DFT results

compound	symmetry	method	superconducting temperature by anisotropic Eliashberg theory [K]	experimental value
anti-CdI2-type Ag<sub>2</sub>F	-	anisotropic Eliashberg theory in PBEsol	0.0	superconducting temperature = 0.066 K (hexagonal)
BaPdP	P2<sub>1</sub>3	anisotropic Eliashberg theory in PBEsol	0.0	-
LuYHg<sub>2</sub>	Fm-3m	anisotropic Eliashberg theory in PBEsol	0.6	-
VGa<sub>3</sub>	I4/mmm	anisotropic Eliashberg theory in PBEsol	0.0	-
CaRuSi	P4/nmm	anisotropic Eliashberg theory in PBEsol	0.0	-
LaAuSb<sub>2</sub>	P4/nmm	anisotropic Eliashberg theory in PBEsol	1.3	superconducting temperature = 0.64 K (in the charge-density-wave state, by resistivity, specific heat and susceptibility)
SrBeGe	P6<sub>3</sub>/mmc	anisotropic Eliashberg theory in PBEsol	0.1	-
Pt5AlP	P4/mmm	anisotropic Eliashberg theory in PBEsol	0.0	-
Sr2ZnSi3	Imm2	anisotropic Eliashberg theory in PBEsol	1.1	-